At the DFT-LDA level, arsenic at the germanium position (As$_{Ge}$) (site 1 of 3) in orthorhombic ordered Ge$_{0.75}$Si$_{0.25}$ (Pmma, orthorhombic) (substituted fraction x = 1/24) shows a calculated HOMO-LUMO gap of 0.000 eV.
According to HSE06 hybrid DFT, P substituting for S (next to 4 Zn) in HgZn2S2Se (R3m) (1 in 8) has a calculated HOMO-LUMO gap of 0.000 eV.
According to rev-vdW-DF2, monoclinic Al1 As5 In6 P2 (Cm, monoclinic) has a calculated HOMO-LUMO gap of 0.000 eV.
At the DFT-LDA level, a neutral phosphorus monovacancy (V$_{P}$) in trigonal ordered AlP$_{0.25}$As$_{0.25}$Sb$_{0.5}$ (P3m1, trigonal) (supercell size: 32 atoms) shows a calculated HOMO-LUMO gap of 0.000 eV.
At the HSE06 hybrid DFT level, silicon at the arsenic position (Si$_{As}$) (site 2 of 6) in monoclinic As6 Ga1 In6 P1 (Cm, monoclinic) (substituted fraction x = 1/18) shows a calculated HOMO-LUMO gap of 0.000 eV.
According to rVV10, a sulfur substitutional (S$_{C}$) (site 2 of 2) in rhombohedral C (R$\bar{3}$m, rhombohedral) (substituted fraction x = 1/52) has a calculated HOMO-LUMO gap of 0.058 eV.
According to HSE06 hybrid DFT, cadmium at the gallium position (Cd$_{Ga}$) in monoclinic Al3 Ga1 N3 P1 (Pm, monoclinic) (substituted fraction x = 1/4) has a calculated HOMO-LUMO gap of 0.000 eV.
At the CAM-B3LYP level, monoclinic wolframite-type CuWO$_{4}$ (remark: not the ground state) shows a calculated HOMO-LUMO gap of 6.080 eV and a largest local magnetic moment (spin contribution) of 0.795 μB. Measurements on CuWO4 (triclinic cuproscheelite, P-1) find an ordered moment of 0.67 μB (for Cu).
At the DFT (PBEsol) level, silver at the cadmium position (Ag$_{Cd}$) (site 4 of 6) in trigonal Cd6 S1 Te5 (P3m1, trigonal) (substituted fraction x = 1/18) shows a calculated HOMO-LUMO gap of 0.000 eV.
According to N12, silicon at the indium position (Si$_{In}$) in trigonal Al5 As3 In1 Sb3 (P3m1, trigonal) (substituted fraction x = 1/4) has a calculated HOMO-LUMO gap of 0.000 eV.
According to DFT-LDA, monoclinic As2 Nb1 (C2/m, monoclinic) has a calculated HOMO-LUMO gap of 0.000 eV.
According to HSE06 hybrid DFT, rhenium at the silicon position (Re$_{Si}$) in FeSi-type RuSi (P2$_{1}$3, cubic) (substituted fraction x = 1/16) has a calculated HOMO-LUMO gap of 0.000 eV.
According to HISS, Sn substituting for Ge in Sr3GeN3 (R-3) (1 in 6) has a calculated HOMO-LUMO gap of 1.052 eV.
At the RS-DDH level, a neutral indium monovacancy (V$_{In}$) in orthorhombic As1 In1 O4 (Cmcm, orthorhombic) (supercell size: 36 atoms) shows a calculated HOMO-LUMO gap of 1.834 eV, a total spin moment per cell of 3 μB and a largest local magnetic moment (spin contribution) of 0.757 μB.
At the HSE06 hybrid DFT level, a neutral phosphorus-on-nitrogen antisite defect (P$_{N}$) (site 1 of 3) in monoclinic As2 In6 N3 P1 (Cm, monoclinic) (supercell size: 36 atoms) shows a calculated HOMO-LUMO gap of 0.031 eV.
At the DFT-LDA level, arsenic at the sulfur position (As$_{S}$) (site 3 of 3) in wurtzstannite Cu$_{2}$ZnSnS$_{4}$ (substituted fraction x = 1/16) shows a calculated HOMO-LUMO gap of 0.000 eV.
At the DFT (PBEsol) level, nickel at the zinc position (Ni$_{Zn}$) (site 4 of 4) in monoclinic Cd3 O7 Zn4 (Cm, monoclinic) (substituted fraction x = 1/8) (remark: doubtful: it relaxed to a cell whose proportions differ from the given one's by over 8%) shows a calculated HOMO-LUMO gap of 0.000 eV.
According to TPSS, cubic C7 Ge1 Si8 (F$\bar{4}$3m, cubic) has a calculated HOMO-LUMO gap of 0.000 eV.
According to rev-vdW-DF2, trigonal Ga4 In2 P1 Sb5 (P3m1, trigonal) has a calculated HOMO-LUMO gap of 0.000 eV.
At the DFT (PBEsol) level, nickel at the germanium position (Ni$_{Ge}$) in orthorhombic As4 Cd2 Ge1 (Pnma, orthorhombic) (substituted fraction x = 1/4) (remark: doubtful) shows a calculated HOMO-LUMO gap of 0.000 eV.
At the WC level, lead at the tin position (Pb$_{Sn}$) in orthorhombic P1 Sb1 Sn1 Zn1 (I2$_{1}$2$_{1}$2$_{1}$, orthorhombic) (substituted fraction x = 1/8) shows a calculated HOMO-LUMO gap of 0.000 eV.
According to DFT (PBEsol), a neutral zinc monovacancy (V$_{Zn}$) (site 3 of 3) in rhombohedral ordered Cd$_{0.625}$Zn$_{0.375}$S$_{0.125}$Se$_{0.875}$ (R3m, rhombohedral) (supercell size: 48 atoms) has a calculated HOMO-LUMO gap of 0.000 eV.
At the HSE06 hybrid DFT level, titanium at the bismuth position (Ti$_{Bi}$) in rhombohedral Bi1 In1 O3 (R3c, rhombohedral) (substituted fraction x = 1/8) shows a calculated HOMO-LUMO gap of 2.507 eV, a total spin moment per cell of 1 μB and a largest local magnetic moment (spin contribution) of 0.803 μB.
At the HSE06 hybrid DFT level, scandium at the barium position (Sc$_{Ba}$) in rhombohedral Ba2 La1 O6 Ru1 (R$\bar{3}$, rhombohedral) (substituted fraction x = 1/6) (remark: not the ground state) shows a calculated HOMO-LUMO gap of 0.108 eV, a total spin moment per cell of 8 μB and a largest local magnetic moment (spin contribution) of 1.843 μB.
At the HSE06 hybrid DFT level, antimony at the cobalt position (Sb$_{Co}$) in B20 CoSi (substituted fraction x = 1/16) shows a calculated HOMO-LUMO gap of 0.000 eV.
According to BEEF-vdW, Sn substituting for Te in Cu2ZnGeTe4 (I-42m) (1 in 16) has a calculated HOMO-LUMO gap of 0.000 eV.
According to r2SCAN meta-GGA, cobalt at the lead position (Co$_{Pb}$) in alpha-PbO$_{2}$ (Pbcn, orthorhombic) (substituted fraction x = 1/8) has a calculated HOMO-LUMO gap of 0.000 eV.
According to rev-vdW-DF2, a neutral lithium interstitial defect (Li$_{i}$) in trigonal ordered Sn$_{0.8}$Ge$_{0.2}$Se$_{2}$ (P$\bar{3}$m1, trigonal) (supercell size: 45 atoms) has a calculated HOMO-LUMO gap of 0.000 eV.
According to optB86b-vdW, lead at the indium position (Pb$_{In}$) (site 2 of 2) in monoclinic In3 Sc2 Te6 Y1 (C2/m, monoclinic) (substituted fraction x = 1/9) has a calculated HOMO-LUMO gap of 0.000 eV.
At the AM05 level, nitrogen at the oxygen position (N$_{O}$) in trigonal Ca1 O6 Te1 Zr1 (P312, trigonal) (substituted fraction x = 1/18) shows a calculated HOMO-LUMO gap of 0.685 eV.
At the DD-r²SCANH level, bismuth at the tellurium position (Bi$_{Te}$) in monoclinic Fr2 Te2 Zn1 (C2/c, monoclinic) (substituted fraction x = 1/12) shows a calculated HOMO-LUMO gap of 1.850 eV, a total spin moment per cell of 1 μB and a largest local magnetic moment (spin contribution) of 0.373 μB.
At the rev-vdW-DF2 level, a neutral germanium monovacancy (V$_{Ge}$) (site 1 of 14) in rhombohedral ordered Sn$_{0.0625}$Ge$_{0.875}$Si$_{0.0625}$ (R3m, rhombohedral) (supercell size: 48 atoms) shows a calculated HOMO-LUMO gap of 0.000 eV.